Computed values

InGaPSb (space group Pmm2, #25) (+1% biaxial strain in the (001) plane) was studied in DFT-LDA, where its lowest zone-center optical phonon frequency (negative if imaginary) equals 52.22 cm-1. An atomically thin sheet of HfPtS2Se2 (+1.6% biaxial strain in its plane) was studied in GGA-PBEsol, where its harmonic mean of the directional hole effective masses equals 0.331 m₀, its strain energy equals 4.540 meV/atom and its mean in-plane stress (σxx + σyy)/2 (negative in compression) equals 1.325 N/m. ZrGeO4 (space group I-4m2, #119) (+4.5% biaxial strain in the (110) plane) was studied in rigid-ion Morse (force field) (remark: doubtful: it relaxed to a cell whose proportions differ from the given one's by over 8%), where its atomic volume equals 12.9 Å3/atom. As measured, unstrained ZrGeO4 (I41/a) has a volume of 10.41 Å³/atom (diffraction). MgCu2 (space group Fd-3m) (at 10 GPa) was studied in SevenNet-l3i5 (machine-learned potential), where its lowest zone-center optical phonon frequency (negative if imaginary) equals 83.16 cm-1. ordered Sc0.5Ga0.5N (space group Fd-3m, #227) was studied in vdW-DF-cx (remark: doubtful: it includes the strain energy of another functional's geometry), where its energy relative to the P4/mmm ordering equals -46.79 meV/atom. Within r2SCAN meta-GGA, Sn2CGe (space group P63mc) (-1% biaxial strain in the (0001) plane) is found to have a DOS within ~0.2 eV of EF of 0.198 states/eV per atom. GaAl6As6Sb (space group R3m) was studied in GFN1-xTB (tight binding), where its atomic volume equals 22.6 Å3/atom. hcp Li (space group P63/mmc) was studied in GGA-PBE, where its calculated electronic band gap equals 0.00 eV. When Li (phase not stated) is measured, the band gap is 0 eV (a metal, no gap). Within EAM (force field), Co5Pd (space group R32, #155) is found to have a single-crystal elastic constant C44 of 56.55 GPa, a Poisson's ratio (Hill) of 0.360, a longitudinal wave velocity of the polycrystalline aggregate of 5.267 km/s, a vt (polycrystal) of 2.461 km/s and a Debye temperature from elastic wave velocities of 361.9 K. WMoCu3Al3 (space group Pmm2, #25) (+0.8% uniaxial strain along [100]) was studied in GGA-PBE, where its longest Al bond length in the first coordination shell equals 2.848 Å and its mean strain normal to the load axis equals -0.331 %. ScAlN2 (space group P3m1) was studied in DFT-LDA (remark: doubtful: it includes the strain energy of another functional's geometry), where its formation enthalpy equals -1.82 eV/atom. Within DFT-LDA, an atomically thin sheet of VTe2 (remark: doubtful) is found to have a DOS within ~0.2 eV of EF of 0.902 states/eV per atom and a spin polarization near the Fermi level of -10.39 %.